Calculated properties

At the r2SCAN+rVV10 level, WO2Br2 (Cc) shows a cell volume per atom of 22.2 Å3/atom.

At the r2SCAN+rVV10 level, C18H10Cl2 (P-1) shows a cell volume per atom of 10.2 Å3/atom. As measured, it has a volume of 10.80 Å³/atom (293 K, diffraction).

According to r²SCAN, U6CN5 (C2/m) has a cell volume per atom of 15.0 Å3/atom.

At the r²SCAN level, Ce5C6Br3 (C2/m) shows a cell volume per atom of 21.5 Å3/atom.

At the r²SCAN level, Fe3GaN (R-3m) shows a cell volume per atom of 11.1 Å3/atom.

According to r²SCAN, LaY2Ir7Cu2 (R-3m) has a cell volume per atom of 17.3 Å3/atom.

At the r2SCAN+U+rVV10 level, CoMn5O12 (C2/m) shows a cell volume per atom of 10.3 Å3/atom.

According to r²SCAN, Sc3MnNi2 (P4/mmm) has a cell volume per atom of 16.8 Å3/atom.

According to r2SCAN+rVV10, FrK4H5 (C2/m) has a cell volume per atom of 24.4 Å3/atom.

At the r²SCAN level, PrCuSb2 (P4/nmm) shows a cell volume per atom of 24.5 Å3/atom.

According to r2SCAN+rVV10, KHgScBr6 (P-31c) has a cell volume per atom of 33.1 Å3/atom.

According to r2SCAN+rVV10, HoBr2Cl (C2/m) has a cell volume per atom of 32.8 Å3/atom.